Computed values

Crystal, Space group, System, observed, Theory, Result
(001) IrPd₂NiGe₂ surface, P-4m2, 6.4-Å-thick slab, -, GGA-PBE, mean NN distance 2.572 Å; film thickness measured between the outermost atomic centers 4.315 Å; separation of the closest pair of atoms 2.519 Å
(100) TaMoN surface, P4/nmm, 7.7-Å-thick slab, -, r²SCAN, average DOS within approximately ±0.2 eV of the Fermi level 0.648 states/eV per atom
(11-20) In₂PSb surface, P3m1, 6.7-Å-thick slab, -, HSE, E_vac − E_CBM 4.1 eV
ZrTiN2, P4/mmm, "(110) surface, 8.9 Å film", -, GGA-PBE, mean NN distance 2.118 Å; film thickness measured between the outermost atomic centers 6.818 Å; separation of the closest pair of atoms 1.975 Å
CuH₂AsO₄, Pna2₁, "neutral vacancy on the hydrogen sublattice (V_H) (site 1 of 2), cell size N_atoms = 32", -, GGA-PBE, average displacement of first-nearest-neighbor atoms away from the defect site 0.321 Å; largest displacement of a host atom 0.356 Å
SnGe₃Te₄, Pm-3m, -, "SnGe3Te4 (alloy, R3m): shear modulus = 16.5 GPa (resonant ultrasound spectroscopy at room temperature), Young's modulus = 42.9 GPa (resonant ultrasound spectroscopy at room temperature)", GGA-PBEsol, Hill shear modulus 41.67 GPa; Young's modulus (Voigt–Reuss–Hill average) 99.52 GPa
MoVS4, P-6m2, "Te substituting for S (next to 3 Mo), 1 in 16", -, DFT-LDA, average DOS within approximately ±0.4 eV of the Fermi level 0.405 states/eV per atom; DOS spin polarization near E_F -8.95 %; total magnetic moment per cell 1.488 Bohr magnetons; largest local spin magnetic moment μ_spin 0.381 Bohr magnetons
B₂NP, Cm, -, -, GFN1-xTB (tight binding), volume 9 Å^3/atom